formula, space group, measured, method, remark, formation enthalpy [eV/atom]
HfAuCuZn, F-43m, -, PBEsol, -, -0.32
RbYSnBr6, P312, -, MACE-MPA-0 (machine-learned potential), -, -1.70
HfAgCu, P4/nmm, -, PET-OMat-S (machine-learned potential), -, -0.06
Be3HgS2Se2, Fmm2, -, HSE06, -, -0.80
KPbIrH6, P3m1, -, RPA@r2SCAN, -, -0.09
TiRh2Cu, P4/mmm, -, HSE06, -, -0.66
KScO2, P63/mmc, -, LDA, -, -3.13
KNO3, R3m, "KNO3 (Pnma): formation enthalpy = -494.5 kJ/mol (298.15 K, National Bureau of Standards evaluation of thermochemical measurements)", MACE-MPA-0 (machine-learned potential), -, -1.19
LaAu4In2, I4/mmm, -, PBEsol, -, -0.52
TiNb2TaC4, Pmmm, -, r2SCAN-L, -, -0.78
NbMoSeTe3, P3m1, -, optB88-vdW, doubtful: it includes the strain energy of another functional's geometry, -0.44
In3NbO4, Imm2, -, SCAN+rVV10, -, -1.76